DFT results

formula, symmetry, case, theory, remark, result, observed
orthorhombic Fr₂Cd₂BrCl₅, No. 38, -, HSE06, -, average volume per atom 33.7 A^3/atom, -
V3Al4, Immm, -, PBEsol, -, formation energy per atom -0.10 eV per atom, -
SnSe2, Fdd2, -, HSE06, -, calculated electronic band gap 2.44 eV, SnSe2 (P-3m1): band gap = 1.03 eV
RbIrS2, R-3m, -, vdW-DF3-opt1, -, me* 0.36 m0, -
NaKO, R3m, -, MACE-MPA-0 (machine-learned potential), -, wavenumber of the lowest-lying optical phonon at the Brillouin zone centre (negative if imaginary) 161.8 cm-1, -
tetragonal Rb₂RuClBr₅, No. 107, same cell size and shape as Cs₂RuClBr₅, HSE06, doubtful, calculated electronic band gap 1.62 eV, -
Ge3Se4O2, P1, -2.4% biaxial strain in the (010) plane, r2SCAN, -, unit-cell edge length a 5.804 Å; b-axis length 6.116 Å; lattice parameter c 6.594 Å; calculated density 4.621 g/cc; average nearest-neighbor distance 2.035 Å; shortest Ge–neighbor distance in the first coordination shell 1.766 Å, -
tetragonal ScMgAu₂, No. 123, -, PBEsol, -, "elastic constant C33 119.6 GPa; elastic constant C44 52.47 GPa; free-carrier plasma energy averaged over all directions 6.375 eV; unscreened plasma energy in the basal plane 6.179 eV; bare c-axis plasma frequency ωp,c 6.749 eV; mean ρ0 × λ over crystal directions 9.572 10⁻¹⁶ Ω m²", -
orthorhombic Ti₂NbCo₆Ga₃, No. 71, -, PBEsol, -, magnetic moment 0.33 μ_B/atom, -
In5GaP5As, Pmm2, on the lattice of In5GaP5Sb, r2SCAN, -, average nearest-neighbor distance 2.557 Å; ⟨d⟩ from the As site to its 4 NNs 2.641 Å, -
orthorhombic HfTaNi₄Si₄, No. 65, -, HSE06, -, average volume per atom 13.0 A^3/atom, -
tetragonal Nb₃Cu₂, No. 139, -, HSE06, -, average volume per atom 15.7 A^3/atom, -
rhombohedral KNa₄Br₅, No. 166, -, PBEsol, -, average volume per atom 27.7 A^3/atom, -
tetragonal Al₃P₂As, No. 119, (110) plane strained biaxially by -0.5%, PBEsol, without LO-TO splitting, highest-frequency Γ mode without LO–TO splitting 437 cm-1, -
tetragonal NaIn₃P₂Te₂, No. 115, (001) plane strained biaxially by -3%, r²SCAN+rVV10, -, average volume per atom 30.0 A^3/atom, -
HfZrAuZn, P4mm, -, PBEsol, without LO-TO splitting, highest-frequency Γ mode without LO–TO splitting 174 cm-1, -
monoclinic BaCaN₄, No. 5, -, PET-OMat-S (machine-learned potential), -, Voigt–Reuss–Hill shear modulus 19.24 GPa; Hill-averaged Young's modulus 51.22 GPa; isotropic Poisson ratio (VRH) 0.331; polycrystalline P-wave velocity 4.364 km/s; transverse wave speed cT in a polycrystalline solid 2.193 km/s; elastic Debye temperature θD 289.7 K, -
hexagonal YCu₂Zn₃, No. 191, -, r2SCAN, -, formation energy per atom -0.34 eV per atom, -
monoclinic CaInO₂Br, No. 12, -, MACE-MPA-0 (machine-learned potential), -, formation energy per atom -2.16 eV per atom, -
tetragonal Cu₂HgSiS₄, No. 121, -, PBEsol, -, me* 0.13 m0, -
BaFCl, P4/nmm, -, mBEEF, -, calculated electronic band gap 6.39 eV, -
Al3BN3Sb, P3m1, -, PBEsol, without LO-TO splitting, highest-frequency Γ mode without LO–TO splitting 840 cm-1, -
hexagonal Zr₃Cd₃Cu₂, No. 189, -, PET-OMAD-S (machine-learned potential), doubtful: it relaxed to a cell whose proportions differ from the given one's by over 8%, Voigt–Reuss–Hill shear modulus 34.99 GPa; Hill-averaged Young's modulus 93.63 GPa; elastic constant C11 154.2 GPa; elastic constant C12 66.83 GPa; elastic constant C13 86.98 GPa; elastic constant C33 97.13 GPa, -
MgSc2HfO6, R3, -, r²SCAN+rVV10, -, average volume per atom 11.5 A^3/atom, -
tetragonal Ga₂AlP₂As, No. 119, under 1 GPa pressure, B3PW91, -, calculated electronic band gap 2.56 eV, -
tetragonal SrGaTlS₄, No. 125, -, LDA, -, average volume per atom 23.1 A^3/atom, -
trigonal TiW₂Mo₂C₅, No. 156, -, PBEsol, -, wavenumber of the lowest-lying optical phonon at the Brillouin zone centre (negative if imaginary) 84.58 cm-1, -
rhombohedral CsOsF₆ (caesium hexafluoroosmate(V)), No. 148, under uniaxial strain of -3% in the [11̄00] direction, HSE06, without LO-TO splitting, highest-frequency Γ mode without LO–TO splitting 693 cm-1, -
InGaO2, C2/c, -, PBEsol, -, formation energy per atom -1.30 eV per atom, -
rhombohedral BaSrCuGe, No. 160, -, PET-MAD-S 1.6 (machine-learned potential), -, wavenumber of the lowest-lying optical phonon at the Brillouin zone centre (negative if imaginary) 68.90 cm-1, -
orthorhombic RbCu₂VS₄, No. 40, -, r²SCAN+rVV10+SOC, -, average volume per atom 22.1 A^3/atom, "volume = 22.71 Å³/atom (293 K, diffraction)"
rhombohedral CoPt₂Al₄, No. 166, -, r2SCAN, -, formation energy per atom -0.93 eV per atom, -